Calculated properties

## tetragonal CdHg2Te4Zn (P-42m, #111), B on the Zn site, 1 out of 4
r2SCAN+SOC results
remark: doubtful: it includes the strain energy of another functional's geometry
substitution energy: 3.2 eV

## orthorhombic BaO3Ti (C2221, #20), Bi on the Ba site (site 1 of 2), 1 out of 6
vdW-DF-C09 results
remark: doubtful: it includes the strain energy of another functional's geometry
substitution energy: 6.0 eV

## orthorhombic Al4BaS4Se4Sr (C222, #21)
PET-OMAD-S+D3(BJ) (machine-learned potential) results
mean atomic volume: 24 A^3/atom

## rhombohedral Co2FeNiSe6 (R3, #146), Zn on the Co site (site 1 of 2), 1 out of 6
r2SCAN results
remark: doubtful: it includes the strain energy of another functional's geometry
substitution energy: -0.4 eV

## hexagonal Ga3Mg3PdPt2 (P-62m, #189), (10-10)-oriented surface, 18.1 Å thin film
SevenNet-0 (machine-learned potential) results
E_surf: 1.1 J/m2

## Cd6S2Se3Te (Cm), Bi substituting for Se (site 2 of 3), 1 in 9
r2SCAN+D4 results
cell spin magnetic moment: 1 Bohr magnetons
largest on-site spin moment: 0.224 Bohr magnetons

## monoclinic As3S2TeY6 (C2/m, #12), neutral vacant Y site (next to 3 As, 1 S and 2 Te), 36-atom supercell
r2SCAN results
average displacement of first-nearest-neighbor atoms away from the defect site: -0.027 Å
largest displacement of a host atom: 0.142 Å

## tetragonal NbRu2Zr (P4/mmm, #123), Hf on the Zr site, 1 out of 8
PET-OMat-S (machine-learned potential) results
substitution energy: -0.3 eV

## Zr2TiSe3Te3 (P3m1), P substituting for Se (site 3 of 3), 1 in 12
r2SCAN+D3(BJ) results
cell length a: 3.808 Å
cell parameter along the c axis: 19.00 Å
avg. dopant–NN distance (3 neighbors): 2.563 Å
relative variation of the volume per atom: -1.780 %

## tetragonal O4TiV (I41md, #109)
r2SCAN results
formation energy per atom: -3.0 eV per atom

## ScZrCoSi2 (C2/m), (010) surface, 7.7 Å film
vdW-DF3-opt1 results
vacuum work function: 4.3 eV

## orthorhombic AlMnSi (Pnma, #62), (0 1 0)-oriented surface, 7.6 Å thin film
r2SCAN results
remark: doubtful
vacuum work function: 4.3 eV

## B3NPAs (Cm), neutral N-on-As antisite, 24-atom cell, from the pure elements
OFR2 results
remark: doubtful: it includes the strain energy of another functional's geometry
defect formation enthalpy ΔH_f: -0.7 eV

## trigonal AgAuCuIn (P3m1, #156), (11-20)-oriented surface, 8.9 Å thin film
PBEsol results
vacuum work function: 4.4 eV

## tetragonal AlBiO3 (P4mm, #99)
r2SCAN results
cell length a: 3.624 Å
cell parameter along the c axis: 4.497 Å

## monoclinic Ag2Ga2O3S (C2, #5)
PBEsol results
computed band gap E_g: 0.2 eV

## scheelite-type CaMoO4 (I41/a)
mBEEF results
mean atomic volume: 13 A^3/atom
experiment: volume = 12.99 Å³/atom (298 K, diffraction)

## tetragonal HgP2 (P43212, #96), (0 0 1)-oriented surface, 4.9 Å thin film
PBEsol results
electron affinity (EA): 3.6 eV

## tetragonal Ag2Cu5 (I4/mmm, #139), (1 0 1)-oriented surface, 8.2 Å thin film
HSE06 results
electronic density of states near the Fermi level (within about 0.2 eV): 0.265 states/eV per atom

## monoclinic C7Hf4Zr3 (Cm, #8), B on the C site (site 4 of 7), 1 out of 21
r2SCAN results
cell length a: 5.729 Å
cell length b: 3.308 Å
cell parameter along the c axis: 19.01 Å
avg. dopant–NN distance (6 neighbors): 2.384 Å
relative variation of the volume per atom: 0.466 %

## orthorhombic S4SnW (Pmmn, #59), free-standing 2D crystal, 1 ML
HSE06 results
vacuum work function: 6.2 eV

## hexagonal GeTaV (P-62m, #189)
BLYP results
remark: doubtful: it includes the strain energy of another functional's geometry
formation energy per atom: -0.1 eV per atom

## HfTi2Al2 (P4/mbm), (100) surface, 11.1 Å film
optB88-vdW results
electronic density of states near the Fermi level (within about 0.2 eV): 1.186 states/eV per atom

## orthorhombic IrNb2PdSi2 (Pmc21, #26), As on the Si site (site 1 of 2), 1 out of 8
LDA results
electronic density of states near the Fermi level (within about 0.4 eV): 0.543 states/eV per atom

## tetragonal Mg7Sn (I4/mmm, #139), (1 0 0)-oriented surface, 6.7 Å thin film
r2SCAN results
vacuum work function: 3.7 eV

## trigonal BaCuO2 (P3121, #152), neutral He in an interstitial position, 36-atom supercell
r2SCAN+D3(BJ) results
electronic density of states near the Fermi level (within about 0.4 eV): 0.491 states/eV per atom

## cubic AuInNi4 (F-43m, #216), Zn on the Au site, 1 out of 4
r2SCAN+SOC results
remark: not the ground state; doubtful
electronic density of states near the Fermi level (within about 0.4 eV): 0.992 states/eV per atom

## tetragonal Cu5Ni4 (I4/mmm, #139), Mn on the Ni site, 1 out of 12
r2SCAN results
electronic density of states near the Fermi level (within about 0.4 eV): 0.720 states/eV per atom
spin polarization near the Fermi level: -47.33 %
cell spin magnetic moment: 8.809 Bohr magnetons
largest on-site spin moment: 3.737 Bohr magnetons

## hexagonal Al5Ba3SnSr2 (P-6m2, #187)
HSE06 results
remark: doubtful
electronic density of states near the Fermi level (within about 0.4 eV): 0.306 states/eV per atom

## cubic CoGeMnTi (F-43m, #216)
PBEsol results
cell length a: 5.755 Å
ρ: 8.167 g/cm3
average nearest-neighbour interatomic distance: 2.492 Å
shortest nearest-neighbor distance: 2.492 Å

## WMoSe3Te (P-6m2), P substituting for Se (site 2 of 3), 1 in 18
r2SCAN+rVV10 results
cell length a: 3.357 Å
cell parameter along the c axis: 26.63 Å
avg. dopant–NN distance (3 neighbors): 2.409 Å
relative variation of the volume per atom: -0.717 %

## monoclinic Cd4Mg3Se9Zn2 (Cm, #8)
PBEsol results
formation energy per atom: -0.8 eV per atom